At the r2SCAN meta-GGA level, CaIn₂As₂ [P6₃/mmc, no. 194] shows an elastic stiffness coefficient c33 of 99.61 GPa, an elastic stiffness coefficient c44 of 30.74 GPa, a Poisson's ratio (Hill) of 0.234, a longitudinal sound speed in the polycrystalline material of 4.371 km/s, a polycrystalline transverse sound velocity of 2.577 km/s and a ΘD (elastic) of 283.7 K.

At the r2SCAN+rVV10 level, ZrVS₃Se [Pm, no. 6] shows a magnetization M of 0.17 μ_B/atom.

According to r2SCAN+D3(BJ), SeS [P1, no. 1] (+3% biaxial strain in the (001) plane) (remark: doubtful: it relaxed to a cell whose proportions differ from the given one's by over 8%) has a conduction-band effective mass of 0.85 m₀.

At the rVV10 level, LaYH₂I₄ [C2/m, no. 12] (on the lattice of LaScH2I4) shows a mean NN distance of 2.712 Å and an avg. NN distance at the Y site (3 neighbors) of 2.269 Å.

According to PET-MAD-S 1.6 (machine-learned potential), HgCd₆Se₅Te₂ [R3m, no. 160] has an enthalpy of formation of -0.64 eV per atom.

Experiment gives C4H6I2N2Zn (Cmcm) a volume of 17.37 Å³/atom (220 K, diffraction). According to r2SCAN+D3(BJ), C₄H₆I₂N₂Zn [Cmcm, no. 63] has an average volume per atom of 16.9 Å3/atom.

According to PET-OMat-S (machine-learned potential), CdBe3S3Te [R3m] (remark: without LO-TO splitting) has a highest Γ-point phonon frequency of 551 cm⁻¹.

According to r2SCAN meta-GGA, WPb₃S₄Se₄ [R3m, no. 160] (on the lattice of WSn3S4Se4) has an average DOS within approximately ±0.4 eV of the Fermi level of 0.468 states/eV per atom.

At the PET-OMat-S (machine-learned potential) level, Zn2SeTe [Cm] shows a Hill shear modulus of 22.53 GPa, a polycrystalline Young's modulus (Hill) of 58.24 GPa, a max. Γ phonon freq. (computed cell) of 199.8 cm⁻¹, a Poisson's ratio (Hill) of 0.293, a longitudinal sound speed in the polycrystalline material of 3.820 km/s and a polycrystalline transverse sound velocity of 2.068 km/s.

At the r2SCAN+SOC level, SrCu₂PbSb₂ [P3̄m1, no. 164] shows an enthalpy of formation of -0.36 eV per atom.

According to HSE06+D3(BJ), Ta₂PdS₆ [C2/m, no. 12] (+2% biaxial strain in the (100) plane) has a theoretical direct band gap of 0.939 eV, a strain energy of 7.654 meV/atom and a mean in-plane stress σ∥ (positive = tensile) of 3.245 GPa.

At the GGA-PBEsol level, MnFeAu₄Ga₂ [P4/mmm, no. 123] (on the lattice of MnFePt4Ga2) shows a magnetization M of 0.79 μ_B/atom.